rock-salt SnAs: theory against experiment

### Lattice constant a
| source | value | notes |
|---|---|---|
| r²SCAN | 5.751 Å | calculated |
| PBE | 5.806 Å | calculated |
| PBEsol | 5.716 Å | calculated |
| expt. | 5.727 Å | NaCl type |
| expt. | 5.721 Å | rock salt (NaCl type), powder XRD |
| expt. | 5.72 Å | rock-salt |
| expt. | 5.725 Å | NaCl-type, diffraction |

### Debye temperature
| source | value | notes |
|---|---|---|
| PBE | 259 K | calculated |
| PET-OMAD-S (machine-learned potential) | 240.6 K | calculated |
| PBE+D3(BJ) | 277.2 K | calculated |
| PET-OMat-S (machine-learned potential) | 275.9 K | calculated |
| PBEsol | 265.6 K | calculated |
| PET-MAD-S 1.6 (machine-learned potential) | 266.7 K | calculated |
| r²SCAN | 267.7 K | calculated |
| expt. | 204 K | single crystal, calorimetric, T^3 term of low-temperature specific heat |
| expt. | 235 K | calorimetric |